Simulation summary

Compound, Space group, System, Functional, Remark, Result, measured
NiAl, "R3̄m, rhombohedral", -, GGA-PBE, -, ρλ figure of merit for c-axis transport 8.860 10⁻¹⁶ Ω m², -
2H-InAs, -, -, r2SCAN+D3(BJ), -, calculated energy gap 0.21 eV, "InAs (wurtzite, P63mc): band gap = 0.44 eV (nanostructure, 300 K, polarized photocurrent spectroscopy)"
ordered W₀.₅Mo₀.₅O₃, "P2₁/m, monoclinic", "ordering with P21/m symmetry, 33% of pairs unlike", GGA-PBE, doubtful: it includes the strain energy of another functional's geometry, ΔE relative to the P21/m ordered structure (0% unlike pairs) -0.867 meV atom⁻¹, -
2H-CuGaO₂, -, -, LDA, -, frequency of the lowest Γ-point optical mode (negative values denote imaginary frequencies) 51.06 cm-1; average ε_∞ 5.867; direction-averaged n(0) 2.422, -
ordered Sn₀.₇₅Si₀.₂₅C, "P4̄3m, cubic", -, GGA-PBEsol, -, mean atomic volume 14.3 Å3/atom, -
FeCrGe, "P6₃/mmc, hexagonal", -, PET-OMat-S (machine-learned potential), -, c11 150.5 GPa; c12 221.1 GPa; c13 39.65 GPa; c33 265.1 GPa; c44 9.70 GPa, -
Al₃B₂P₂As₃, "R3m, rhombohedral", -2% (112̄0) biaxial strain, GGA-PBE, -, electron effective mass 0.41 m_e, -
ordered GaTe₀.₅Se₀.₅, "P6̄m2, hexagonal", "ordering with P6̄m2 symmetry, 5% of pairs unlike", SevenNet-l3i5+D3(BJ) (machine-learned potential), -, formation energy from the elements -0.41 eV/atom, -
SrMn₄Cu₄As₄, "I4/m, tetragonal", -, GGA-PBE, -, formation energy from the elements -0.21 eV/atom, -
Zn₂Al₃, "C2/m, monoclinic", +2% (100) biaxial strain, GGA-PBEsol, -, mean atomic volume 15.8 Å3/atom, -
matlockite (PbFCl), "P4/nmm, tetragonal", at 6 GPa, PBE0@PBE, -, calculated energy gap 5.09 eV, "PbFCl (P4/nmm) at ambient pressure: band gap = 5.2 eV (single crystal, reflection spectroscopy)"
SrAuSi₃, "I4mm, tetragonal", -, LDA+SOC, -, DOS near E_F (about ±0.2 eV) 0.252 states/eV per atom, -
cubic ZrO₂, "Fm3̄m, cubic", -, LDA, -, mean atomic volume 10.6 Å3/atom, volume = 11.34 Å³/atom (diffraction)
tetragonal PbTiO3, P4mm, -1% biaxial strain in the (110) plane, PET-OMat-S (machine-learned potential), doubtful: it relaxed to a cell whose proportions differ from the given one's by over 8%, mean atomic volume 13.8 Å3/atom, "unstrained PbTiO3 (P4mm): volume = 12.67 Å³/atom (158 K, diffraction)"
KBiZr₂O₆, "C2/m, monoclinic", -0.75% (010) biaxial strain, GGA-PBE, -, electron effective mass 1.37 m_e, -
PbBr2, P42/mnm, -, r²SCAN, doubtful, electron effective mass 0.50 m_e, -
KScSn2O6, Pmm2, +0.75% biaxial strain in the (010) plane, GGA-PBE, doubtful, directionally averaged hole effective mass (harmonic mean) 3.247 m_e, -
ZrSiO₄, "F4̄3m, cubic", -, GW (G0W0@PBE), -, calculated minimum direct band gap 6.969 eV, -
Cs3As5O9, P31m, -, r²SCAN, -, mean atomic volume 22.7 Å3/atom, volume = 21.95 Å³/atom (diffraction)
HfZr3S8, P-4m2, at 3 GPa, GGA-PBEsol, -, volume change -2.739 %, -
GeO2, P63/mmc, -, GGA-PBEsol, doubtful, directionally averaged hole effective mass (harmonic mean) 2.075 m_e, -
Fe₆CoPd, "Amm2, orthorhombic", -, MACE-MPA-0 (machine-learned potential), -, mean atomic volume 12.4 Å3/atom, -
ordered Ge₀.₂₅Si₀.₇₅, "R3m, rhombohedral", uniaxial strain ∥ [0001]: +2.4%, PET-OMat-S (machine-learned potential), -, strain energy per atom 5.925 meV atom⁻¹; uniaxial stress (tension positive) 3.731 GPa, -
NbW₂MoS₈, "Pmm2, orthorhombic", +2% (010) biaxial strain, r2SCAN+D3(BJ), -, DOS near E_F (about ±0.4 eV) 0.214 states/eV per atom; strain energy per atom 12.03 meV atom⁻¹; half-trace of the in-plane stress tensor (compression negative) 5.379 GPa, -
BaPbZr₂O₆, "Pmm2, orthorhombic", -3% (001) biaxial strain, LDA, -, strain energy per atom 22.60 meV atom⁻¹; half-trace of the in-plane stress tensor (compression negative) -7.987 GPa, -
W₄Mo₃, "Fmmm, orthorhombic", -, PET-OMat-S (machine-learned potential), -, shear modulus (VRH average) 131.1 GPa; E_VRH 339.1 GPa; Poisson's ratio (Voigt–Reuss–Hill average) 0.294; longitudinal sound velocity v_l (polycrystalline) 5.442 km s⁻¹; v_t (polycrystal) 2.940 km s⁻¹; Debye temperature from elastic constants 387.6 K, -
2H-SiC, "P6₃mc, hexagonal", -, rSCAN, doubtful: it includes the strain energy of another functional's geometry, energy difference ΔE with respect to the R3m phase 4.09 meV atom⁻¹, -
Sc4AlN5, R-3m, -1.2% biaxial strain in the (0001) plane, GGA-PBE, -, strain perpendicular to the (0001) plane 0.470 %, -
MgZnO2, R-3m, +2.25% biaxial strain in the (0001) plane, SevenNet-l3i5 (machine-learned potential), -, mean atomic volume 10.2 Å3/atom, -
CaGe₃Se₂S₂, "P4/mmm, tetragonal", -, GGA-PBEsol, -, bulk modulus B 65 GPa, -
GaAl₂Sb₃, "I4̄m2, tetragonal", -, LDA, -, calculated minimum direct band gap 0.555 eV, -
Ta7Nb, Im-3m, -, GGA-PBE, -, lattice parameter a 6.638 Å; density 15.44 g/cm3; average nearest-neighbor distance 2.874 Å, -